First-principles data

A (100)-oriented surface of W2Ni (space group I4/mmm) (8.0 Å slab) was studied in RPBE, where its electronic density of states near the Fermi level (within about 0.2 eV) equals 0.951 states/eV per atom. Within DFT (PBE), a (001)-oriented surface of PdSe2 (space group Pa-3) (12.5 Å slab) is found to have an electronic density of states near the Fermi level (within about 0.2 eV) of 0.455 states/eV per atom. A thin film exposing the (10-11) face of TiO (ca. 7 Å thick) was studied in DFT (LDA), where its electronic density of states near the Fermi level (within about 0.2 eV) equals 0.571 states/eV per atom. A (001)-oriented surface of FeSi-type MnSi (6.8 Å slab) was studied in DFT (PBE), where its electronic density of states near the Fermi level (within about 0.2 eV) equals 0.596 states/eV per atom, its degree of spin polarisation around EF equals -34.75 % and its maximum spin magnetic moment on a single atom equals 2.797 Bohr magnetons. A (110)-oriented surface of PdAu (space group Pm-3m) (13.7 Å slab) was studied in rev-vdW-DF2, where its electronic density of states near the Fermi level (within about 0.2 eV) equals 0.754 states/eV per atom. The (100) surface of Hf4PdCd (space group C2/m) (5.9 Å film) was studied in DFT (PBEsol), where its electronic density of states near the Fermi level (within about 0.2 eV) equals 2.082 states/eV per atom. A (100)-oriented surface of AgAl3 (space group C2/m) (4.8 Å slab) was studied in DFT (PBE) (remark: doubtful: the k-mesh, or the interpolation on it, may be too coarse), where its electronic density of states near the Fermi level (within about 0.2 eV) equals 0.603 states/eV per atom. The (100) surface of TiNiGe2 (space group Pmn21) (7.7 Å film) was studied in PW91, where its electronic density of states near the Fermi level (within about 0.2 eV) equals 0.615 states/eV per atom. A (100)-oriented surface of TaNiSi2 (space group Pmn21) (4.1 Å slab) was studied in DFT (PBE), where its electronic density of states near the Fermi level (within about 0.2 eV) equals 0.583 states/eV per atom. CuSnO2 (space group P4mm) was studied in optB86b-vdW (remark: doubtful: the k-mesh, or the interpolation on it, may be too coarse), where its electronic density of states near the Fermi level (within about 0.2 eV) equals 0.457 states/eV per atom and its average electron speed at the Fermi level equals 3.266 10⁵ m/s. Within DFT (PBEsol), the (010) surface of Pt2AgCu4Al3 (space group Cm) (8.4 Å film) is found to have an electronic density of states near the Fermi level (within about 0.2 eV) of 0.380 states/eV per atom. A (100)-oriented surface of YRh2Ge2 (space group I4/mmm) (4.1 Å slab) was studied in DFT (r2SCAN), where its electronic density of states near the Fermi level (within about 0.2 eV) equals 0.718 states/eV per atom. The (11-20) surface of SrCdAlSi2 (space group P3m1) (8.6 Å film) was studied in DFT (PBE), where its electronic density of states near the Fermi level (within about 0.2 eV) equals 0.689 states/eV per atom. Within PW91, a thin film exposing the (101) face of CoSn2 (≈8 Å thick, Sn → Bi substitution at the outermost Sn sites) is found to have an electronic density of states near the Fermi level (within about 0.2 eV) of 0.821 states/eV per atom. A thin film exposing the (001) face of Ca2CuO3 (≈12 Å thick, Ca → Sr substitution at the outermost Ca sites) was studied in DFT (r2SCAN) (remark: doubtful), where its electronic density of states near the Fermi level (within about 0.2 eV) equals 0.117 states/eV per atom. Within DFT (LDA), the (10-10) surface of SiC (space group P63/mmc) (5.0 Å film) is found to have an electronic density of states near the Fermi level (within about 0.2 eV) of 0.173 states/eV per atom. Within DFT (PBEsol), a (100)-oriented surface of NaZn2Ga2 (space group I4/mmm) (7.9 Å slab) is found to have an electronic density of states near the Fermi level (within about 0.2 eV) of 0.478 states/eV per atom. Within DFT (PBE), β-FeB (space group Pnma) is found to have an electronic density of states near the Fermi level (within about 0.2 eV) of 0.788 states/eV per atom, a degree of spin polarisation around EF of -68.34 % and a maximum spin magnetic moment on a single atom of 1.232 Bohr magnetons. Measurements on it find an ordered moment of 1.1 μB (for Fe, 4 K, magnetisation). A thin film exposing the (001) face of NiSi (≈8 Å thick, Ni → Pt substitution at the outermost Ni sites) was studied in DFT (PBEsol), where its electronic density of states near the Fermi level (within about 0.2 eV) equals 0.372 states/eV per atom. A (110)-oriented surface of Ru2CoSn (space group Fm-3m) (4.3 Å slab) was studied in DFT (PBEsol), where its electronic density of states near the Fermi level (within about 0.2 eV) equals 1.591 states/eV per atom, its degree of spin polarisation around EF equals -4.19 % and its maximum spin magnetic moment on a single atom equals 1.546 Bohr magnetons. The (110) surface of IrRhZnGe (space group F-43m) (6.5 Å film) was studied in PW91, where its electronic density of states near the Fermi level (within about 0.2 eV) equals 0.550 states/eV per atom. The (110) surface of MnCoPd2 (space group Pmmm) (6.7 Å film) was studied in DFT (PBE), where its electronic density of states near the Fermi level (within about 0.2 eV) equals 1.000 states/eV per atom, its degree of spin polarisation around EF equals -74.46 % and its maximum spin magnetic moment on a single atom equals 3.986 Bohr magnetons. A (010)-oriented surface of NbMoAs2 (space group P21/m) (6.9 Å slab) was studied in PW91, where its electronic density of states near the Fermi level (within about 0.2 eV) equals 0.668 states/eV per atom. A (110)-oriented surface of Cu (space group Fm-3m) (5.1 Å slab) was studied in DFT (PBEsol) (remark: doubtful), where its electronic density of states near the Fermi level (within about 0.2 eV) equals 0.380 states/eV per atom.